Calculated properties

* MgBeSi2As4 (space group I-4): HISS computed bandgap 2.06 eV
* orthorhombic ZrTiS4 (space group #74): r²SCAN (remark: doubtful: the gap is so narrow that the bands may be crossed or inverted) computed bandgap 0.11 eV
* tetragonal manganese aluminum germanide (space group #107), using the MnAlSi cell parameters: HSE computed bandgap 1.88 eV [expt.: unstrained MnAlGe (P4/nmm): band gap 0 eV (metallic, no gap)]
* tetragonal LuCo2Ge2 (space group #139): HISS computed bandgap 0.00 eV
* orthorhombic Cu4Al (space group #65): r²SCAN computed bandgap 0.00 eV
* trigonal PbGe5Si2 (space group #156): LDA computed bandgap 0.00 eV
* AlIn3Se8 (space group Cm): optPBE-vdW computed bandgap 0.32 eV
* 1T-zirconium(IV) sulfide: GW (G0W0 from HSE06) computed bandgap 1.94 eV [expt.: band gap 1.82 eV]
* orthorhombic TaZrN2 (space group #26): HSE computed bandgap 0.00 eV
* monoclinic Ca3Ga2As4 (space group #15): GGA-PBEsol computed bandgap 0.49 eV
* tetragonal Fe4Sn3 (space group #139): HSE computed bandgap 0.00 eV
* cubic MgRhCuGa (space group #216): LDA computed bandgap 0.00 eV
* La3AsS2 (space group Immm): revTPSS computed bandgap 0.00 eV
* Ga2GeSe (space group I-42d), at 8 GPa: HSE computed bandgap 1.80 eV
* orthorhombic In5Sb3Se3 (space group #25): CAM-B3LYP computed bandgap 2.90 eV
* cubic HfZrMn4 (space group #216), under uniaxial strain of -1% in the [110] direction: HSE computed bandgap 0.00 eV